Q: What does r2SCAN give for TaTiMo2 [Fm-3m, No. 225]?
A: The DOS within ~0.2 eV of EF is 1.181 states/eV per atom, the average Fermi velocity is 4.997 10⁵ m/s, the orientationally averaged unscreened plasma frequency is 7.836 eV and the (ρλ)_avg over directions is 4.999 10⁻¹⁶ Ω m².

Task: estimate the r2SCAN result for MoGeC2 [R3m] (on the lattice of MoSiC2).
Answer: ρλ figure of merit for basal-plane transport 15.00 10⁻¹⁶ Ω m² and ρ0 × λ (∥ c) 56.77 10⁻¹⁶ Ω m²

Task: estimate the PET-OMAD-S (machine-learned potential) result for m-LaNbO4 (under 8 GPa) (remark: without LO-TO splitting).
Answer: ω_max(Γ) 780 cm⁻¹
As measured, LaNbO4 (C2/c) has a highest zone-centre phonon of 803 cm⁻¹ (at room temperature, by Raman spectroscopy, on a polycrystal).

Task: estimate the GW (G₀W₀@LDA) result for Al2PSb [P-4m2, No. 115] (under 1 GPa).
Answer: theoretical Eg 1.03 eV

Q: What does r2SCAN give for InAl2NAs2 [I-4m2, No. 119] (biaxially strained by +1% in the (001) plane)?
A: The energy relative to the unstrained structure is 1.603 meV/atom and the mean in-plane stress σ∥ (positive = tensile) is 1.378 GPa.

Task: estimate the PBEsol result for NiWMoAl [F-43m, No. 216].
Answer: ΔEf 0.08 eV per atom

Task: estimate the PET-OMAD-S (machine-learned potential) result for rhombohedral GeTe (under 4.5 GPa) (remark: doubtful).
Answer: compression modulus 76 GPa
In the lab, GeTe (R3m) at ambient pressure shows a bulk modulus of 35 GPa (synchrotron powder XRD in a diamond anvil cell).

Task: estimate the PBEsol result for ZnCO3 [R-3c] (on the lattice of CdCO3) (remark: doubtful).
Answer: direction-averaged hole mass mh (harmonic mean) 2.112 mₑ

Task: estimate the CHGNet 0.3.0 (machine-learned potential) result for TiAl [I4_1/amd, No. 141].
Answer: mean atomic volume 16.5 A^3/atom

Q: What does PBEsol give for anatase-type ZrO2 (remark: without LO-TO splitting)?
A: The ω_max(Γ) is 616 cm⁻¹.
As measured, ZrO2 (monoclinic, P21/c) has a highest zone-centre phonon of 753 cm⁻¹ (powder, Raman spectroscopy).

Task: estimate the PBE result for YGaN2 [P-4m2, No. 115] (remark: without LO-TO splitting).
Answer: ω_max(Γ) 584 cm⁻¹

Q: What does PBEsol give for wurtzite MgO [P6_3mc, No. 186]?
A: The mean atomic volume is 11.8 A^3/atom.
Measurements on MgO (Fm-3m) find a volume of 9.35 Å³/atom (300 K, diffraction).

Q: What does PBEsol give for Li2GeN2 [I4/mmm]?
A: The average electron effective mass is 0.42 mₑ.

Task: estimate the r2SCAN result for Si2GeSn [P-4m2].
Answer: mean atomic volume 24.2 A^3/atom

Q: What does LDA give for CsCl-type YTl?
A: The DOS within ~0.2 eV of EF is 0.661 states/eV per atom, the average Fermi velocity is 3.434 10⁵ m/s, the isotropic shear modulus μ (Hill approximation) is 21.21 GPa, the Young's modulus (Voigt–Reuss–Hill average) is 57.76 GPa, the elastic modulus C11 is 80.14 GPa and the elastic modulus C12 is 64.47 GPa.

Q: What does PBEsol give for BInN2 [I-42d, No. 122] (remark: doubtful)?
A: The direction-averaged hole mass mh (harmonic mean) is 0.877 mₑ.

Q: What does MACE-MPA-0 (machine-learned potential) give for HfZrB2 [P4/mmm]?
A: The elastic modulus C44 is 51.04 GPa, the Poisson's ratio (Voigt–Reuss–Hill average) is 0.280, the isotropic aggregate VP is 5.650 km/s, the transverse acoustic velocity vT in polycrystalline form is 3.124 km/s and the Debye characteristic temperature from elastic data is 424.2 K.

Task: estimate the PBEsol result for InAl2P2As [I-4m2, No. 119] (biaxially strained by +3% in the (001) plane).
Answer: length of lattice vector a 4.130 Å, c 16.46 Å, calculated density 3.616 g/cc, nearest-neighbor distance averaged over all atoms 2.447 Å, shortest P–X distance (X in the first shell) 2.413 Å and distance from P to its farthest first-shell neighbor 2.550 Å

Task: estimate the PBEsol result for GaBP2 [P3m1, No. 156] (biaxially strained by +1% in the (0001) plane).
Answer: length of lattice vector a 3.522 Å, c 5.892 Å, calculated density 3.739 g/cc, nearest-neighbor distance averaged over all atoms 2.082 Å, shortest Ga–X distance (X in the first shell) 2.256 Å and distance from Ga to its farthest first-shell neighbor 2.335 Å

Task: estimate the r2SCAN result for TiNbN2 [P-3m1, No. 164].
Answer: DOS within ~0.2 eV of EF 0.350 states/eV per atom, isotropic shear modulus μ (Hill approximation) 166.5 GPa, Young's modulus (Voigt–Reuss–Hill average) 423.8 GPa, elastic modulus C11 590.0 GPa, elastic modulus C12 192.2 GPa and elastic modulus C13 143.1 GPa

Task: estimate the PBEsol result for BaAlGeH [P3m1].
Answer: mean atomic volume 20.6 A^3/atom
When it is measured, the volume is 21.32 Å³/atom (300 K, diffraction).

Q: What does PBEsol give for Ti2AlCu [P4mm, No. 99]?
A: The calculated density is 5.206 g/cc, the nearest-neighbor distance averaged over all atoms is 2.644 Å, the length of lattice vector a is 2.850 Å, the c is 7.312 Å and the average nearest-neighbor distance at the 14-coordinate Al site is 2.870 Å.

Q: What does PET-OMAD-S (machine-learned potential) give for cubic Laves phase SrIr2?
A: The mean atomic volume is 18.6 A^3/atom.

Task: estimate the PBEsol+D3(BJ) result for Sr2N [R-3m, No. 166] (remark: doubtful: it includes the strain energy of another functional's geometry).
Answer: ΔEf -0.72 eV per atom

Task: estimate the r2SCAN result for Pd (biaxially strained by -3% in the (001) plane).
Answer: mean atomic volume 14.7 A^3/atom
In the lab, unstrained Pd (Fm-3m) shows a volume of 14.75 Å³/atom (diffraction).

Task: estimate the PBEsol result for ZnSe (-0.8% axial strain in the [001] direction).
Answer: mean atomic volume 22.3 A^3/atom
When unstrained ZnSe (F-43m) is measured, the volume is 22.76 Å³/atom (diffraction).

Q: What does vdW-DF-cx give for calcite-type GaBO3 [R-3c, No. 167] (remark: doubtful)?
A: The direction-averaged hole mass mh (harmonic mean) is 1.408 mₑ.

Q: What does PBEsol give for Ti2CSn MAX phase?
A: The ρph(300 K) in the ab plane is 10.94 μΩ cm, the electron-phonon coupling constant λ is 0.245 and the electron MFP at 300 K is 10.64 nm.

Task: estimate the PBE result for L12 ScPt3 [Pm-3m, No. 221].
Answer: DOS within ~0.2 eV of EF 0.711 states/eV per atom and average Fermi velocity 3.782 10⁵ m/s

Task: estimate the PET-OMat-S (machine-learned potential) result for ZnIn2 [Fm-3m, No. 225].
Answer: mean atomic volume 24.7 A^3/atom

Task: estimate the r2SCAN result for W3Mo [P4/mmm].
Answer: ρ(300 K) 5.5 μΩ cm

Q: What does PBEsol give for TiN?
A: The compression modulus is 300 GPa.
Experimentally, TiN (Fm-3m) has a bulk modulus of 292 GPa.